Simulation summary

Calculations on PbSnSSe in Pmm2, no. 25 (under biaxial strain of -0.75% in the (001) plane) with DFT (r2SCAN) yield a theoretical band-gap energy of 0.0 eV. With HSE06@PBE, we obtain for ordered Ga0.5Al0.5As in P3m1, no. 156 (pressurized to 20 GPa) a theoretical band-gap energy of 1.8 eV. Calculations on vacancy-ordered double perovskite K2PtBr6 in Fm-3m (+1.5% biaxial strain in the (001) plane) with PW91 yield a theoretical band-gap energy of 0.8 eV. With HSE06@PBE, we obtain for ordered GeS0.5Se0.25Te0.25 in Cm, no. 8 ([001] axis strained uniaxially by +3%) a theoretical band-gap energy of 0.4 eV. Calculations on In3PAsSb in Cm, no. 8 with r2SCAN+D3(BJ) yield a theoretical band-gap energy of 0.2 eV. Calculations on CsTlF2 in P4/mmm with HSEsol yield a theoretical band-gap energy of 4.0 eV. With PBEsol+D3, we obtain for ordered CdS0.5Se0.5 in P-4m2, no. 115 ([100] axis strained uniaxially by +1%) a theoretical band-gap energy of 0.9 eV. Calculations on a sheet of Sb2SeTe2 (+1.6% biaxial strain in its plane) with WC yield a theoretical band-gap energy of 0.6 eV. Experimentally, unstrained AlAs (zincblende, F-43m) has a band gap of 2.15 eV (298 K). With GW (G₀W₀@PBE), we obtain for AlAs (+4.5% strain along the [001] axis, no transverse cell relaxation) a theoretical band-gap energy of 1.9 eV. Calculations on ordered As2Se0.5S0.5 in Pc, no. 7 (pressurized to 2 GPa) with r2SCAN+D3(BJ) yield a theoretical band-gap energy of 0.0 eV. Calculations on Ca2ScTaO6 in P4/mmm, no. 123 with DFT (LDA) yield a theoretical band-gap energy of 1.9 eV. When ReSSe (alloy, P-1) is measured, the optical gap is 1.39 eV (exciton peak in optical absorption). With rVV10, we obtain for ReSSe in P-6m2, no. 187 a theoretical band-gap energy of 0.0 eV.